Compound, Space group, System, measured, Functional, Volume [Å³/atom]
Sn₃Ge₃N₈, R3, -, -, PBE, 13
Sn₂Zr₂SrBa₃O₁₂, I4mm, -, -, PBEsol, 14
W2MoO9, Cmmm, -1.5% uniaxial strain along [001], -, PBE, 14
VMoTe₄, P6̄m2, "biaxial ε_∥ = -1.5%, (0001) plane", -, rev-vdW-DF2, 25
PbBaTeSe, R3m, uniaxial strain ε = +1% along [0001], -, PBE, 37
Zr₃HfO₈, Pmm2, "biaxial ε_∥ = -2%, (100) plane", -, PET-OMat-S (machine-learned potential), 11
SnGeO₄, P2₁/c, "biaxial ε_∥ = +2%, (001) plane", -, PBE, 11
WTi, Cmmm, "biaxial ε_∥ = -2%, (001) plane", -, EAM (force field), 16
Ga2AlN3, P3m1, +1.5% biaxial strain in the (0001) plane, -, SevenNet-l3i5+D3(BJ) (machine-learned potential), 11
Al₃Ga₃N₅P, Cm, -, -, PBEsol, 12
LaIr5, P6/mmm, -, volume = 17.68 Å³/atom (diffraction), MACE-MPA-0 (machine-learned potential), 18
PtTiSi, Pnma, "biaxial ε_∥ = +1.2%, (100) plane", -, MACE-MPA-0 (machine-learned potential), 15
Ta₆CN₂, C2/m, "biaxial ε_∥ = -1.2%, (001) plane", -, r2SCAN, 13
MoMnBa₂O₆, Fm3̄m, external pressure of 4.5 GPa, MoMnBa2O6 (Fm-3m) at ambient pressure: volume = 13.69 Å³/atom (diffraction), PET-OMat-S (machine-learned potential), 14
Sr₂SeSO₂, R3m, -, -, SevenNet-0 (machine-learned potential), 23
GaS, P6₃/mmc, wurtzite starting geometry, -, PBEsol+D3, 21
Pd3Ni5, P2/m, -, -, MEAM (force field), 13
Ge₂SSe, R3̄m, -, -, r2SCAN, 21
Cu₆RhIr, P6̄m2, -, -, LDA, 12
ZnCdMg₂S₄, Pm, "biaxial ε_∥ = +1.5%, (010) plane", -, PBEsol, 23
CoVSi, Pnma, "biaxial ε_∥ = -1.5%, (001) plane", "unstrained CoVSi (Pnma): volume = 12.23 Å³/atom (293 K, diffraction)", PBEsol, 11
CaC2-type LaC₂, -, -, volume = 16.95 Å³/atom (diffraction), PBEsol, 16
InScZrC, P6̄m2, "biaxial ε_∥ = -1%, (101̄0) plane", -, PBEsol, 18
Al₂NAs, Pmn2₁, uniaxial strain ε = -1% along [100], -, LDA, 15
beta-tin Si, I4₁/amd, -, Si (Fd-3m): volume = 20.02 Å³/atom (diffraction), PET-OMAD-S (machine-learned potential), 15
PtCuNi, F-43m, -, -, PBE, 15
ZnMgO₂, P3m1, -, -, PBE, 12
MgHgPBr, R3m, -, -, PBEsol, 28
MnK₆Cl₈, Fm3̄m, -, -, PET-OMat-S (machine-learned potential), 33
Cd₂SeTe, R3m, "biaxial ε_∥ = -1.2%, (0001) plane", -, SevenNet-0 (machine-learned potential), 33
Ba3HfPb2O9, Amm2, -, -, SevenNet-l3i5 (machine-learned potential), 16
D022 Ni₃V, -, -, volume = 11.31 Å³/atom (diffraction), PBE, 11